{"formula": "Ca2MgZnN2I2", "sg": "Cmm2", "xc": "PBEsol+D3", "formation energy per atom [eV/atom]": -0.99}
{"formula": "α-trisilicon tetranitride", "case": "(112̄0) biaxial strain, ε∥ = +2.4%, ε⊥ = 0", "measured": "unstrained Si3N4 (P31c): optical gap 5.6 eV (powder, diffuse reflectance edge)", "xc": "HSE06@PBE", "calculated lowest direct bandgap [eV]": 5.920}
{"formula": "NaMnInF6", "sg": "P321", "xc": "r²SCAN", "largest local spin magnetic moment μ_spin [Bohr magnetons]": 4.640}
{"formula": "Pb₂TiNbO₆", "sg": "P4/mmm, no. 123", "case": "biaxially strained by -2.25% in the (001) plane", "xc": "GGA-PBE", "DOS near EF (about ±0.2 eV) [states/eV per atom]": 0.245, "strain energy per atom [meV per atom]": 15.24, "average in-plane stress (σxx + σyy)/2 (tensile > 0) [GPa]": -8.413}